{"formula": "Ga₂Ni₃Ca", "sg": "P6/mmm", "xc": "r²SCAN", "resistivity at 300 K [μΩ cm]": 11.0}
{"formula": "ω-hafnium", "xc": "PBEsol+SOC", "resistivity at 300 K [μΩ cm]": 37.0, "observed": "Hf (hcp, P63/mmc): resistivity = 29.6 μΩ cm"}
{"formula": "ordered Hf₀.₅Zr₀.₅Al₂", "sg": "F-43m", "xc": "PBEsol+SOC", "resistivity at 300 K [μΩ cm]": 37.0}
{"formula": "PdMnAs", "sg": "P-62m", "xc": "PBEsol", "resistivity at 300 K [μΩ cm]": 62.0}
{"formula": "Nb₄SrO₆", "sg": "P4/mmm", "xc": "r²SCAN", "resistivity at 300 K [μΩ cm]": 39.0}
{"formula": "SrPdGe3", "sg": "I4mm", "xc": "r²SCAN", "resistivity at 300 K [μΩ cm]": 21.0}
{"formula": "Ga₄CuPdSc₂", "sg": "Amm2", "xc": "r²SCAN", "resistivity at 300 K [μΩ cm]": 28.0}
{"formula": "ZnRh", "sg": "Pm-3m", "xc": "r²SCAN", "resistivity at 300 K [μΩ cm]": 4.6}
{"formula": "δ′-dititanium nitride", "sg": "I4₁/amd", "xc": "r²SCAN", "resistivity at 300 K [μΩ cm]": 38.0}
{"formula": "Heusler ScPd2Al", "sg": "Fm-3m", "xc": "r²SCAN", "resistivity at 300 K [μΩ cm]": 20.0}
{"formula": "PdP3", "sg": "Im-3", "xc": "r²SCAN", "resistivity at 300 K [μΩ cm]": 93.0}
{"formula": "Sn₂Rh₂Sr", "sg": "P4/nmm", "xc": "r²SCAN", "resistivity at 300 K [μΩ cm]": 36.0}
{"formula": "Ti2NbC", "sg": "C2/m", "xc": "r²SCAN", "resistivity at 300 K [μΩ cm]": 43.0}
{"formula": "Al₄La", "sg": "I4/mmm", "xc": "r²SCAN", "resistivity at 300 K [μΩ cm]": 24.0}
{"formula": "YPd5Al2", "sg": "I4/mmm", "xc": "r²SCAN", "resistivity at 300 K [μΩ cm]": 9.3}
{"formula": "ThRh2", "sg": "P63/mmc", "xc": "PBEsol+SOC", "resistivity at 300 K [μΩ cm]": 65.0}
{"formula": "D022 titanium trialuminide", "sg": "I4/mmm", "xc": "r²SCAN", "resistivity at 300 K [μΩ cm]": 9.6, "observed": "TiAl3 (I4/mmm): resistivity = 20 μΩ cm (film, approximate value)"}
{"formula": "ordered Mg₀.₅Cd₀.₅Ag", "sg": "Fm-3m", "xc": "r²SCAN", "resistivity at 300 K [μΩ cm]": 4.5}
{"formula": "ThRh2B2C", "sg": "I4/mmm", "xc": "r²SCAN", "resistivity at 300 K [μΩ cm]": 13.0}
{"formula": "thulium bismuthide (TmBi)", "sg": "Fm-3m", "xc": "r²SCAN", "resistivity at 300 K [μΩ cm]": 26.0}
{"formula": "PtBaSi", "sg": "P2₁3", "xc": "r²SCAN", "resistivity at 300 K [μΩ cm]": 30.0}
{"formula": "InPd₅As", "sg": "P4/mmm", "xc": "r²SCAN", "resistivity at 300 K [μΩ cm]": 13.0}
{"formula": "ZnFe₂", "sg": "P-3m1", "xc": "PBEsol", "resistivity at 300 K [μΩ cm]": 8.3}
{"formula": "NbTiC₂", "sg": "P4/mmm", "xc": "r²SCAN", "resistivity at 300 K [μΩ cm]": 18.0}
{"formula": "CaNiGa2", "sg": "Cmcm", "xc": "r²SCAN", "resistivity at 300 K [μΩ cm]": 18.0}
{"formula": "khatyrkite (copper dialuminide)", "xc": "r²SCAN", "resistivity at 300 K [μΩ cm]": 5.6, "observed": "resistivity = 6.5 μΩ cm (295 K)"}
{"formula": "Re₂Sc", "sg": "P6₃/mmc", "xc": "r²SCAN", "resistivity at 300 K [μΩ cm]": 38.0}
{"formula": "SnRhY", "sg": "P-62m", "xc": "PBEsol+SOC", "resistivity at 300 K [μΩ cm]": 64.0}
{"formula": "C14 Laves phase Mg₂Ba", "xc": "r²SCAN", "resistivity at 300 K [μΩ cm]": 56.0}
{"formula": "CoNbSi", "sg": "Pnma", "xc": "r²SCAN", "resistivity at 300 K [μΩ cm]": 47.0}
{"formula": "PdNiGe", "sg": "P4/nmm", "xc": "r²SCAN", "resistivity at 300 K [μΩ cm]": 12.0}
{"formula": "Au₃Sc", "sg": "Pmmn", "xc": "PBEsol+SOC", "resistivity at 300 K [μΩ cm]": 18.0}